DFT results

According to GGA-PBEsol, TaCoSi (#63) has a minimum optical phonon frequency ω_min at the Γ point (imaginary modes negative) of 115.0 1/cm, a λ_ep of 0.364 and a mean free path l_e of conduction electrons at room temperature of 5.338 nm.

At the GGA-PBEsol level, PbLaZnNbO₆ (#146) (remark: without LO-TO splitting) shows a highest optical phonon frequency at Γ of 744 1/cm.

At the r²SCAN level, Ga₄NPSbAs (#82) shows an average volume per atom of 19.8 Å^3/atom.

At the r2SCAN+D3(BJ)-ATM level, Sr₂Ca₄GeO₈ (#139) (remark: doubtful: it includes the strain energy of another functional's geometry) shows an energy of mixing ΔE_mix (reference states: Ca₆GeO₈ and Sr₆GeO₈, both in space group Fm3̄m) of 39.16 meV/atom.

At the SevenNet-l3i5 (machine-learned potential) level, La₂Rh₄CuNiB₂ (#139) shows a formation energy from the elements of -0.56 eV/atom.

At the SevenNet-l3i5 (machine-learned potential) level, B2 CoGa (Pm-3m) shows an average volume per atom of 12.0 Å^3/atom. In the lab, it shows a volume of 11.92 Å³/atom (diffraction).

According to HSE06, Nb₂Au₃ (#71) has an average volume per atom of 17.3 Å^3/atom.

At the r²SCAN level, SbTe₅ (#10) (ε_biax = +1% in the (001) plane) (remark: without LO-TO splitting) shows a highest optical phonon frequency at Γ of 144 1/cm.

According to MACE-MPA-0 (machine-learned potential), Zn₂SnSiAs₄ (#121) has a formation energy from the elements of -0.19 eV/atom.

According to HSE06, BaB₂ZrS₃O₃ (#1) has a calculated bandgap energy of 3.37 eV.

At the r2SCAN+D3(BJ) level, V3S5Se (P3m1) (on the lattice of Mo3S5Se) shows a minimum optical phonon frequency ω_min at the Γ point (imaginary modes negative) of 23.08 1/cm.

According to BEEF-vdW, BiFeO₃ (#167) has an average volume per atom of 12.1 Å^3/atom. Experimentally, BiFeO3 (R3c) has a volume of 12.48 Å³/atom (diffraction).

At the GGA-PBEsol level, Zr3VO (Pm-3m) shows a formation energy from the elements of -1.01 eV/atom.

At the PET-MAD-S 1.6 (machine-learned potential) level, Cd₂Sn₂AsBiSb₂ (#5) shows a Hill shear modulus of 18.41 GPa, a Young's modulus (Voigt–Reuss–Hill average) of 48.24 GPa, a ν_VRH of 0.310, a speed of sound (longitudinal, polycrystalline) of 3.319 km s⁻¹, a transverse elastic wave velocity in the polycrystal of 1.742 km s⁻¹ and a Debye temperature (elastic) of 179.3 K.

At the rVV10 level, ZrSn₂S₆ (#12) shows a CBM effective mass of 0.65 m0.

According to r²SCAN, SnSiGe₂ (#156) (under uniaxial strain of +4.5% in the [11̄00] direction) has a calculated bandgap energy of 0.00 eV.

At the PET-OMat-S (machine-learned potential) level, Pt₂InF₈ (#12) (ε_biax = +1% in the (010) plane) shows an average volume per atom of 16.6 Å^3/atom.

According to PET-OMat-S (machine-learned potential), Ga4AlN5 (Imm2) has a directionally averaged lattice thermal conductivity κ_L at room temperature of 88.10 W/m·K and a mean phonon thermal conductivity κ_ph at room temperature, excluding phonon-isotope scattering of 95.26 W/m·K.

At the MACE-MPA-0 (machine-learned potential) level, BaSbO₃ (#148) shows a bulk modulus B of 113 GPa.

At the rVV10 level, TiSn₃S₃Se₅ (#156) (under uniaxial strain of +1.6% in the [11̄00] direction) (remark: doubtful: the cells may differ in a second way, such as a distortion that only some of them made, so their differences needn't come from the stated change) shows a calculated minimum vertical band gap of 0.392 eV.

At the GGA-PBEsol level, Cd₃ZnSTe₃ (#160) (ε_biax = +1.5% in the (112̄0) plane) shows a minimum optical phonon frequency ω_min at the Γ point (imaginary modes negative) of 25.19 1/cm.

According to LDA, Zn₃SeTeS (#9) has a calculated bandgap energy of 0.98 eV.

At the PBEsol+SOC level, Ta₄CuGa (#97) (remark: doubtful: it includes the strain energy of another functional's geometry) shows a formation energy from the elements of -0.11 eV/atom.

According to HSE06, Sn4SiGe3 (R3m) has an average volume per atom of 28.4 Å^3/atom.

At the DD-r2SCANH level, TlInCd₂F₄Cl₂ (#107) (at 2 GPa) shows a calculated bandgap energy of 3.69 eV.

According to SevenNet-l3i5 (machine-learned potential), Hf₃WO₈ (#71) has a bulk modulus B of 198 GPa.

At the MACE-MPA-0 (machine-learned potential) level, PbZn₃STe₃ (#160) shows a C11 of 56.53 GPa, a C12 of 30.33 GPa, a C13 of 24.16 GPa, a C33 of 75.31 GPa and a C44 of -4.13 GPa.

According to rVV10, HfWS₂Se₂ (#12) has a formation energy from the elements of -0.89 eV/atom.

According to GAM, In₄N₃Sb (#6) has a DOS near E_F (about ±0.2 eV) of 0.160 states/eV per atom.

At the GGA-PBEsol level, HfV₃P₂ (#107) (ε_biax = -0.75% in the (110) plane) (remark: without LO-TO splitting) shows a highest optical phonon frequency at Γ of 435 1/cm.

At the GGA-PBEsol level, NaAgC₂ (#123) shows a formation energy from the elements of 0.48 eV/atom.

According to LDA, ScCdNi₄ (#216) has an average volume per atom of 12.6 Å^3/atom.